DFT results

- VNbWRu3 (space group P4mm), -0.8% biaxial strain in the (001) plane: r2SCAN computed band gap 0.00 eV
- Li2InAsI6 (space group No. 148): HSE06 mean electron mass 0.48 electron masses
- VFe2S4 (space group Cm): r2SCAN (remark: doubtful: the cells may be in different spin or electronic states, so their differences needn't come from the stated change) volume 13.9 Å³ per atom
- CuAgGa4As2Te4 (space group No. 21), at 8 GPa: PET-MAD-S 1.6 (machine-learned potential) volume 24.0 Å³ per atom
- InVO4 (space group Cmcm), +2% biaxial strain in the (001) plane: r2SCAN (remark: doubtful) hole mass (harmonic mean over directions) 1.996 m_e
- Cd3Zn5Se4Te4 (space group No. 160): PET-OMAD-S (machine-learned potential) (remark: without LO-TO splitting) top optical phonon 222 cm⁻¹
- LaYPt4Ni6 (space group No. 71), spins ferromagnetic: r2SCAN (remark: doubtful) volume 15.8 Å³ per atom
- LiBC (space group No. 194): PBEsol static permittivity 17.2 [measured: static permittivity = 15 (Lorentz-oscillator fit of infrared reflectivity)]
- TiCo4Ge3 (space group I4/mmm), -1.2% biaxial strain in the (001) plane: PET-OMat-S (machine-learned potential) volume 12.4 Å³ per atom
- RbRhS2 (space group No. 160): BEEF-vdW lowest optical phonon at the zone centre (negative if imaginary) 76.39 cm⁻¹
- UAs2 (space group No. 62), +3.6% biaxial strain in the (100) plane: PBEsol lattice constant a 6.689 Å, lattice constant b 3.959 Å, lattice constant c 9.580 Å, density 10.15 g/cm³, mean distance to the nearest neighbour 2.796 Å, shortest distance from As to its first shell of neighbours 2.652 Å
- Ag2TlInS4 (space group I-4): LDA (remark: doubtful: it includes the strain energy of another functional's geometry) energy of formation -0.34 eV per atom
- Na2Li2HfS2O2 (space group No. 12): SCAN (remark: doubtful) mean electron mass 0.67 electron masses
- Heusler TiCo2Sn, -1.5% biaxial strain in the (110) plane: PBEsol net moment 0.49 μB per atom [measured: unstrained TiCo2Sn (Fm-3m): saturation moment per atom = 0.48 μB]
- SrCoAlO6 (space group No. 163): HSE06 computed band gap 0.00 eV
- InPSTe2 (space group No. 44), at 2 GPa: PET-OMat-S (machine-learned potential) volume 24.9 Å³ per atom
- Ti2ZrRuN4 (space group No. 187): r2SCAN density of states within about 0.2 eV of the Fermi level 0.724 states/eV per atom
- Mn2RhSe4 (space group C2/m), spins up-up-down: PBEsol mean distance to the nearest neighbour 2.457 Å
- Ni5In3 (space group No. 65), -1.6% biaxial strain in the (010) plane: PBEsol volume 13.5 Å³ per atom
- Ti2PdRh5 (space group No. 139): PET-OMAD-S (machine-learned potential) shear modulus (Hill average) 127.5 GPa, Young's modulus (Hill average) 323.7 GPa, elastic constant C11 428.6 GPa, elastic constant C12 95.34 GPa, elastic constant C13 178.3 GPa, elastic constant C33 343.6 GPa
- Tl2SeCl4Br2 (space group No. 139), -1.5% biaxial strain in the (001) plane: r2SCAN (remark: doubtful) hole mass (harmonic mean over directions) 2.268 m_e
- γ′-Ni3Al: MACE-MPA-0 (machine-learned potential) bulk modulus 160 GPa [measured: bulk modulus = 179 GPa (from single-crystal elastic moduli)]
- stannite-type Cu2CdSnTe4, -1.2% biaxial strain in the (110) plane: r2SCAN energy relative to the unstrained cell 2.575 meV/atom, mean in-plane stress, positive in tension -1.102 GPa
- SrFeSn2Ge (space group No. 107): PET-OMat-S (machine-learned potential) volume 23.6 Å³ per atom